We ran derived from diffusion Monte Carlo on cohesion (with LDA's fixed nodes) and from the RPA on formation and cohesion (on r2SCAN's orbitals) on CaF2 in Fm-3m and found that its shortfall of the RPA's cohesive energy is 0.26 eV per atom.

We ran r2SCAN on tetragonal S₈Zr₂₁ in I4/m, #87 and found that its volume is 19.8 Å³/atom.

We ran r2SCAN on Ti3GaN in Cmcm and found that its volume is 13.5 Å³/atom.

We ran r2SCAN on the (021) face of orthorhombic Ge₅Ni₃Pr₂ in Ibam, #72 (non-spin-polarized) and found that its surface energy is 1.15 J/m2.

We ran the RPA on formation and cohesion (on r2SCAN's orbitals) on cubic InP in F-43m, #216 (remark: from fcc In) and found that its formation energy by the RPA is -0.312 eV per atom. Experiment gives it a formation enthalpy of -88.7 kJ/mol (298 K).

When the (010) face of monoclinic Bi₅KS₈ in Cm, #8 is calculated with r2SCAN, the surface energy is 0.39 J/m2.

When triclinic MgP₁₀Si₇ in P1, #1 is calculated with r2SCAN, the net magnetic moment is 0.00 μB/atom.

When orthorhombic O₁₇Pb₁₅Ti in Pmm2, #25 is calculated with r2SCAN+rVV10, the volume is 18.6 Å³/atom.

When triclinic GeO₉V₃ in P-1, #2 is calculated with r2SCAN+U, the density is 3.53 g/cm³ and the energy above competing phases is 39 meV/atom.

When rhombohedral AlCoFe₆ in R-3m, #166 is calculated with r2SCAN, the formation energy is -0.13 eV/atom.

When beta-K2SO4-type Cs₂O₄Se is calculated with diffusion Monte Carlo on cohesion (with LDA's fixed nodes, against r2SCAN), the correction by diffusion Monte Carlo to the cohesive energy is 0.03 eV per atom.

We ran r2SCAN on monoclinic O₅Ru₂ in C2/c, #15 and found that its density is 6.33 g/cm³, its energy above competing phases is -4 meV/atom, its cohesive energy is 4.86 eV/atom and its states at Fermi level is 0.05 per eV per atom.

When orthorhombic Mg₈PdPt₂ in Immm, #71 is calculated with r2SCAN, the mass that the first step gives off as Mg is 3.5 %.

We ran HSE06 on tetragonal Cu₂GaInTe₄ in I-4, #82 and found that its calculated band gap is 1.22 eV. As measured, Cu2GaInTe4 (alloy, I-42d) has a band gap of 1.27 eV (film, optical absorption).

We ran r2SCAN on the (011) face of orthorhombic AlFe₂Ga in Pmmm, #47 and found that its surface energy is 1.53 J/m2.

When tetragonal AsMgNdO in P4/nmm, #129 is calculated with HSE06 (remark: 4f levels left out), the calculated least direct gap is 1.89 eV.

When maldonite (Au₂Bi) is calculated with r2SCAN, the volume is 21.5 Å³/atom. In experiments on it, the volume is 20.87 Å³/atom (diffraction).

When orthorhombic Cl₃LiRb₂ in Cmcm, #63 is calculated with r2SCAN+rVV10, the density is 2.88 g/cm³, the energy above competing phases is 2 meV/atom and the cohesive energy is 3.43 eV/atom.

When orthorhombic GaO₄Ru in Cmmm, #65 is calculated with r2SCAN, the volume is 10.4 Å³/atom.

We ran r2SCAN+rVV10 on the (111) face of triclinic BaSiTe₃ in P-1, #2 and found that its surface energy is 0.30 J/m2.

We ran r2SCAN on LiRh in P-6m2 and found that its formation energy is -0.18 eV/atom.

When monoclinic AuCs₃ in C2/m, #12 is calculated with optB86b-vdW, the formation energy is -0.17 eV/atom.

When HoTiSi in P4/nmm is calculated with r2SCAN+DMFT at 600 K with a fixed double counting, paramagnetic (remark: 4f levels left out; 4f moments left out), the paramagnet's gap by DMFT is 0.0 eV, the mass enhancement by DMFT is 1.19, the instantaneous local moment by DMFT is 1.623 μB and the lasting local moment by DMFT is 0.27 μB.

When rhombohedral AuInSe₂ in R-3m, #166 is calculated with r2SCAN, the volume is 27.6 Å³/atom.

When tetragonal Cs₂H₄Mg in I4/mmm, #139 is calculated with r2SCAN (remark: the crystal is unstable), the energy to give off H2 is 0.95 eV per molecule.

When rhombohedral In₃S in R-3m, #166 is calculated with r2SCAN+rVV10, the volume is 24.6 Å³/atom.

We ran r2SCAN on xifengite (Fe₅Si₃) (remark: not an altermagnet) and found that its spin polarisation of a current along its best direction is 0.00 %, its largest altermagnetic splitting is 0.00 eV and its mean altermagnetic splitting is 0.000 eV.

When monoclinic Ca₂IrO₆Rh in C2/m, #12 is calculated with r2SCAN+DMFT at 600 K, paramagnetic, the mass enhancement by DMFT is 1.01, the largest instantaneous local moment along one axis by DMFT is 1.09 μB, the paramagnet's largest lasting local moment along one axis by DMFT is 0.00 μB and the paramagnet's gap by DMFT is 0.0 eV.

When orthorhombic BaOSZn in Cmcm, #63 is calculated with AFQMC on cohesion (against r2SCAN), the correction by AFQMC to the cohesive energy is -0.05 eV per atom.

We ran LDA on tetragonal MoTi₂Tl in P4/mmm, #123 and found that its net magnetic moment is 0.00 μB/atom.

When orthorhombic AlFeGa in Pmmm, #47 is calculated with r2SCAN+DMFT at 600 K with a fixed double counting, the magnetic ions' share of the states at the poorer edge of the gap by DMFT, taken as 0 if there is no gap or a wide band sets it is 0.00 %.

When V2WO6 in P42/mnm is calculated with r2SCAN+U, the formation energy is -2.42 eV/atom.